First-principles data

WS2 [P42/mnm] was studied in LDA, where its ΔEf equals -0.64 eV atom⁻¹. As measured, WS2 (P63/mmc) has a formation enthalpy of -62 kcal/mol (298 K).

PtLa2GeO6 [R-3] (on the lattice of La2PtSiO6) was studied in PBEsol, where its calculated band gap equals 0.00 eV.

ordered Hf0.5Ti0.5N [P-6m2] was studied in LDA (remark: doubtful), where its Fermi velocity averaged over the Fermi surface equals 4.355 10⁵ m/s.

A free-standing 2D crystal of InSbTe3 was studied in PBEsol, where its cell parameter a equals 4.227 angstrom, its average nearest-neighbor distance equals 2.952 angstrom, its thickness between the outermost atoms equals 7.058 angstrom, its minimum first-shell distance around Te equals 2.854 angstrom and its longest Te–neighbour distance in the first coordination sphere equals 3.124 angstrom.

CoTiGe2Si2 [R3m] was studied in PW91, where its density of states within about 0.2 eV of the Fermi energy equals 0.386 states/eV per atom.

BiAuO2 [P4mm] was studied in PBE+D3(BJ), where its Fermi velocity averaged over the Fermi surface equals 2.277 10⁵ m/s.

Within PBE, In2Ga3SbAs4 [R3m] is found to have a volume per atom of 27.7 A^3/atom.

Within PBEsol, Au2LiLa3O6 [C2/m] is found to have a mean distance between the lithium site and the 2 closest atoms of 1.871 angstrom.

Within SevenNet-0 (machine-learned potential), In6IrSi2O8 [Fm-3m] is found to have a volume per atom of 15.7 A^3/atom.

Within PBEsol, Ir2PtTiSi4 [Pm] (+3% uniaxial strain along [001], other dimensions held) is found to have a calculated band gap of 0.00 eV.

Within rSCAN, hcp Fe [P63/mmc] (remark: doubtful) is found to have a density of states within about 0.2 eV of the Fermi energy of 1.206 states/eV per atom and a Fermi velocity averaged over the Fermi surface of 3.728 10⁵ m/s.

Cu6Sn5 [C2/c] (+1.5% biaxial strain in the (001) plane) was studied in r2SCAN, where its density of states within about 0.4 eV of the Fermi energy equals 0.320 states/eV per atom, its energy relative to the unstrained structure equals 4.165 meV/atom and its average of the two in-plane principal stresses (tension taken as positive) equals 2.416 GPa.

Ni was studied in LDA, where its bulk modulus K equals 259 GPa. In the lab, Ni (Fm-3m) shows a bulk modulus of 186 GPa (fcc).

MoSSe [P-6m2] (-0.75% biaxial strain in the (0001) plane) was studied in PBE+D3(BJ) (remark: without LO-TO splitting), where its top zone-centre optical mode equals 460 cm-1. Experimentally, MoSSe (Janus 2H-type monolayer, P3m1) has a highest zone-centre phonon of 441 cm⁻¹ (monolayer, 298 K, Raman).

ordered In0.5Ga0.5Te [I222] (-3% biaxial strain in the (001) plane) was studied in PBE (remark: doubtful), where its unit-cell edge length c equals 8.756 angstrom and its (001) out-of-plane strain equals 3.061 %.

Within PBE, alpha-NaS [P-62m] is found to have a calculated minimum direct band gap of 1.705 eV.

Within LDA, BaHfN2 [R3m] (+1.2% biaxial strain in the (0001) plane) is found to have a volume per atom of 19.1 A^3/atom.

TiNF [F-43m] (on the lattice of HfNF) was studied in GW (G₀W₀@LDA), where its calculated minimum direct band gap equals 2.965 eV.

Within MACE-MPA-0 (machine-learned potential), RuHfSi [F-43m] (at 16 GPa) is found to have a volume per atom of 16.8 A^3/atom.

Zr2CN [P-3m1] was studied in r2SCAN, where its softest optical mode frequency at q = 0 (negative if unstable) equals 182.6 cm-1.

Within PBEsol, ordered Ga0.25Al0.75P0.5As0.5 [Pm] (+2.4% uniaxial strain along [001]) is found to have a longest P–neighbour distance in the first coordination sphere of 2.401 angstrom and a mean strain normal to the load axis of -0.589 %.

ordered Cd2PbSe0.5S2.5 [P3m1] was studied in HSE06@PBE, where its calculated minimum direct band gap equals 1.968 eV.

Within PBEsol, CdHgZnS3 [Imm2] is found to have a volume per atom of 23.0 A^3/atom.

Within GW (G₀W₀@PBE), ScAlO3 [R3m] is found to have a calculated minimum direct band gap of 5.316 eV.